Calculated properties

Compound	Space group	Method	Remark	Formation energy per atom [eV per atom]	measured
Au$_{2}$Li$_{7}$N$_{3}$	R$\bar{3}$m	MACE-MPA-0+D3(BJ) (machine-learned potential)	-	-0.42	-
ZrTaCN	R3m	SCAN	doubtful: it includes the strain energy of another functional's geometry	-1.23	-
Ga$_{3}$RuGd	Pm$\bar{3}$m	PBE+U	-	-0.54	-
InNaGeF$_{6}$	F$\bar{4}$3m	PBE	-	-2.40	-
Al$_{4}$GaScN$_{6}$	Cm	rev-vdW-DF2	-	-1.48	-
Al$_{2}$ScBiO$_{6}$	P2$_{1}$/c	SevenNet-0+D3(BJ) (machine-learned potential)	-	-2.62	-
CsCl-type CoSi	Pm$\bar{3}$m	PBEsol	-	-0.50	CoSi (P213): formation enthalpy = -95 kJ/mol (give or take 0.021, at 298 K, by Knudsen effusion mass spectrometry)
VNaOH$_{3}$	P$\bar{1}$	r²SCAN	not the ground state; doubtful: it includes the strain energy of another functional's geometry	-0.68	-
Ag$_{4}$NaSb$_{2}$	R$\bar{3}$m	PET-OMAD-S (machine-learned potential)	-	-0.08	-
Sn$_{12}$GdNa$_{10}$	I$\bar{4}$3m	PBE+U	-	-0.27	-
Zn$_{3}$HgCd$_{2}$Te$_{6}$	P3m1	PBEsol	-	-0.32	-
SnSi5C4Ge2	Cm	SevenNet-l3i5 (machine-learned potential)	-	0.28	-
VBiSe$_{4}$	Cm	LDA	doubtful: it includes the strain energy of another functional's geometry	-0.27	-
Li$_{6}$SiMoO$_{8}$	Pm	WC	doubtful: it includes the strain energy of another functional's geometry	-2.29	-
WHfO$_{5}$	I4mm	PW91	-	-2.65	-
Sn$_{6}$Cu$_{2}$Ag$_{3}$Co	P$\bar{3}$m1	SevenNet-l3i5 (machine-learned potential)	-	0.03	-
ordered Mg$_{7}$Al$_{0.5}$Ga$_{0.5}$	Amm2	PW91	doubtful: it includes the strain energy of another functional's geometry	-0.01	-
GaIn$_{2}$P$_{2}$Sb	Imm2	SCAN	-	-0.28	-
Tm3Fe11B4	P6/mmm	PBE	-	-0.30	-
ordered Ge$_{0.25}$Sn$_{0.25}$Si$_{0.5}$O$_{2}$	P3	r²SCAN	doubtful: it includes the strain energy of another functional's geometry	-2.29	-
ordered NiGe$_{0.25}$Si$_{0.75}$	Pm	RPBE	-	-0.38	-
W$_{5}$TaN$_{6}$	P3m1	MACE-MPA-0 (machine-learned potential)	-	-0.25	-
TiNbO$_{4}$	I$\bar{4}$m2	WC	doubtful: it includes the strain energy of another functional's geometry	-2.84	-
ordered Cd$_{0.5}$Zn$_{0.5}$	P$\bar{6}$m2	LDA	-	0.13	-
Pt$_{9}$Fe$_{2}$Mn	P4/mmm	PET-OMat-S (machine-learned potential)	-	-0.27	-
InAgS$_{2}$	Aem2	SevenNet-l3i5 (machine-learned potential)	-	-0.40	-
Sn$_{2}$CS$_{2}$	I4/mmm	LDA	-	0.53	-
PbSi7C4Ge4	P3m1	r²SCAN	doubtful: it includes the strain energy of another functional's geometry	0.26	-
MgGe$_{2}$SnSe$_{5}$	P3m1	rev-vdW-DF2	-	-0.44	-
CoAl	P-6m2	r²SCAN+rVV10	-	-0.27	CoAl (Pm-3m): formation enthalpy = -110 kJ/mol
Sn$_{2}$CGe	P3m1	SevenNet-0 (machine-learned potential)	doubtful: it relaxed to a cell whose proportions differ from the given one's by over 8%	0.63	-
ordered Sc$_{0.6}$In$_{0.4}$N	R$\bar{3}$m	vdW-DF-cx	doubtful: it includes the strain energy of another functional's geometry	-1.42	-